* Na4CoTeO6 in P2/c, no. 13: r2SCAN+U (remark: without LO-TO splitting) highest optical phonon frequency at Γ 673 cm^-1
* BaPr2Ti3O10 in Cmcm, no. 63: DFT (r2SCAN) (remark: without LO-TO splitting) highest optical phonon frequency at Γ 878 cm^-1
* Na3MoO3N in Pmn21, no. 31: DFT (r2SCAN) (remark: without LO-TO splitting) highest optical phonon frequency at Γ 987 cm^-1
* SrB4O7 in Pmn21: DFT (r2SCAN) (remark: without LO-TO splitting) highest optical phonon frequency at Γ 1346 cm^-1
* Zr3Zn3C in Fd-3m, no. 227: DFT (r2SCAN) (remark: without LO-TO splitting) highest optical phonon frequency at Γ 563 cm^-1
* NaLaNiWO6 in P21/m, no. 11: r2SCAN+U (remark: has imaginary modes; without LO-TO splitting) highest optical phonon frequency at Γ 877 cm^-1
* HfCoP in Pnma, no. 62: DFT (r2SCAN) (remark: without LO-TO splitting) highest optical phonon frequency at Γ 403 cm^-1
* Y10Mn13C18 in I-43m, no. 217: DFT (r2SCAN) (remark: without LO-TO splitting) highest optical phonon frequency at Γ 1190 cm^-1
* CsHBrCl in Ima2, no. 46: r2SCAN+rVV10 (remark: without LO-TO splitting) highest optical phonon frequency at Γ 1277 cm^-1
* YMgCrS4 in Imma: DFT (r2SCAN) (remark: without LO-TO splitting) highest optical phonon frequency at Γ 375 cm^-1
* Hf2ZrS6 in C2/m: r2SCAN+rVV10 (remark: without LO-TO splitting) highest optical phonon frequency at Γ 337 cm^-1
* Co2B2O5 in P-1, no. 2: r2SCAN+U (remark: without LO-TO splitting) highest optical phonon frequency at Γ 1460 cm^-1
* AgGaSnS4 in I-4, no. 82: r2SCAN+rVV10 (remark: without LO-TO splitting) highest optical phonon frequency at Γ 358 cm^-1
* AgAlCr4S8 in F-43m, no. 216: DFT (r2SCAN) (remark: without LO-TO splitting) highest optical phonon frequency at Γ 403 cm^-1
* K2NiF4-type Rb2MgF4 in I4/mmm, no. 139: DFT (r2SCAN) (remark: without LO-TO splitting) highest optical phonon frequency at Γ 428 cm^-1
* TiMnCoSi in F-43m: DFT (r2SCAN) (remark: without LO-TO splitting) highest optical phonon frequency at Γ 345 cm^-1
* MgZn2(AsO4)2 in P21/c: DFT (r2SCAN) (remark: without LO-TO splitting) highest optical phonon frequency at Γ 906 cm^-1
* LiSr2ReN4 in P21/m, no. 11: DFT (r2SCAN) (remark: without LO-TO splitting) highest optical phonon frequency at Γ 973 cm^-1
* Ag2B2Se3S in C2, no. 5: DFT (r2SCAN) (remark: without LO-TO splitting) highest optical phonon frequency at Γ 632 cm^-1
* BaP in Pbca, no. 61: r2SCAN+rVV10 (remark: without LO-TO splitting) highest optical phonon frequency at Γ 434 cm^-1
* Ca2SnS3 in Immm, no. 71: DFT (r2SCAN) (remark: has imaginary modes; without LO-TO splitting) highest optical phonon frequency at Γ 239 cm^-1
* hexagonal Li2O2 in P63/mmc, no. 194: DFT (r2SCAN) (remark: without LO-TO splitting) highest optical phonon frequency at Γ 835 cm^-1 [measured: highest zone-centre phonon = 790 cm⁻¹ (powder, Raman)]
* SrNi(CN)4·5H2O in C2/m, no. 12: r2SCAN+rVV10 (remark: without LO-TO splitting) highest optical phonon frequency at Γ 3782 cm^-1
* Y2Te5O13 in P-1, no. 2: r2SCAN+rVV10 (remark: without LO-TO splitting) highest optical phonon frequency at Γ 821 cm^-1